Computed values

formula & space group & system & functional & remark & result & experimental value \\
\hline
MgPb6S7 & C2/m & (100) surface, 12.9 Å film & MS0 & - & electron affinity 3.1 eV & - \\
rhombohedral Cu3AgAl4O8 & R-3m, no. 166 & - & LDA & - & mean electron effective mass 0.63 m_e & - \\
rhombohedral Ta5W2(0001) & R-3m, no. 166 & 19.5 Å film & BEEF-vdW & - & density of states within about 0.2 eV of the Fermi level 1.079 states/eV per atom & - \\
monoclinic PtZn3 & C2/m, no. 12 & neutral v_Zn defect (site 1 of 3), 32-atom cell, Pt-rich & r²SCAN & - & formation energy 0.1 eV & - \\
monoclinic CoAl2Si2(010) & C2/m, no. 12 & 7.3 Å film & PBEsol & - & density of states within about 0.2 eV of the Fermi level 0.327 states/eV per atom & - \\
Mn2CoAl & F-43m & Sb substituting for Al, 1 in 8 & r²SCAN & - & lattice constant a 5.954 Å; mean distance from the doped site to its 8 nearest neighbours 2.636 Å; change in volume per atom 2.319 % & - \\
orthorhombic RuCoAl2 & Cmmm, no. 65 & - & r²SCAN & - & computed band gap 0.0 eV & - \\
tetragonal Ta4CoSi & I422, no. 97 & neutral Ta_Si defect, 24-atom cell & HSE06 & - & density of states within about 0.4 eV of the Fermi level 0.593 states/eV per atom & - \\
monoclinic Ga2Al5N7 & C2/m, no. 12 & - & HSE06 & - & computed widest gap near the Fermi level 4.416 eV; computed gap between filled and empty levels 4.416 eV & - \\
GdSi & Pnma & (010) surface, 7.7 Å film & PBEsol+U & - & work function 3.3 eV & - \\
double perovskite LiLa2ReO6 & - & - & r²SCAN & - & lattice constant a 5.605 Å; lattice constant b 5.715 Å; lattice constant c 9.550 Å; density 7.527 g/cm³; mean distance to the nearest neighbour 2.064 Å; β of the conventional cell 125.1 ° & a = 5.583, b = 5.676 Å (295 K, powder diffraction, on the paper's own axes) \\
monoclinic N2SI2 & P21/c, no. 14 & 2D form, 1 layer & HSE06+D3(BJ) & - & computed band gap 2.7 eV & - \\
HfPd6Al & P4/mmm & Ag substituting for Pd (next to 4 Hf and 8 Pd), 1 in 24 & PBEsol & doubtful & density of states within about 0.4 eV of the Fermi level 0.423 states/eV per atom & - \\
orthorhombic ScNiGa2(001) & Cmcm, no. 63 & 9.6 Å film & r²SCAN & - & mean distance to the nearest neighbour 2.488 Å; distance between the film's outermost nuclei 8.800 Å; shortest distance between two atoms 2.390 Å & - \\
orthorhombic SnGe3Te4 & Cmc21, no. 36 & - & r2SCAN+rVV10 & doubtful: it includes the strain energy of another functional's geometry & formation energy -0.1 eV/atom & - \\
trigonal Zr2C (dizirconium carbide) & P-3m1, no. 164 & neutral v_C defect, 27-atom cell & r2SCAN+SOC & - & density of states within about 0.4 eV of the Fermi level 0.794 states/eV per atom & - \\
orthorhombic WRh5(010) & Amm2, no. 38 & 4.1 Å film & r²SCAN & - & work function 4.4 eV & - \\
L10 CoPt & P4/mmm & Na substituting for Co, 1 in 16 & HSE06 & - & density of states within about 0.4 eV of the Fermi level 0.401 states/eV per atom; spin polarisation near the Fermi level -48.77 %; largest spin moment on one atom 2.393 μB & - \\
InGa5TeSe5 & - & sheet & HSE06 & doubtful & ionization energy 6.1 eV & - \\
Ga6AlAs4Sb3 & Cm & neutral Sb vacancy (site 3 of 3), 42-atom cell & PBEsol & doubtful & net spin moment of the cell 0.178 μB; largest spin moment on one atom 0.018 μB & - \\
tetragonal Cs2MgPbP2 & P-4m2, no. 115 & - & r²SCAN & - & volume 33 Å³/atom & - \\
rhombohedral Po3Bi2 & R-3m, no. 166 & 2D form, 1 layer & rev-vdW-DF2 & - & cleavage energy 0.4 J/m2 & - \\
delafossite AgAlO2 & R-3m & Ru substituting for Al, 1 in 7 & r²SCAN & - & substitution energy 6.3 eV & - \\
rhombohedral LaPdAuIn & R3m, no. 160 & Li_Au defect, 1 in 8 & r²SCAN & - & density of states within about 0.4 eV of the Fermi level 0.561 states/eV per atom & - \\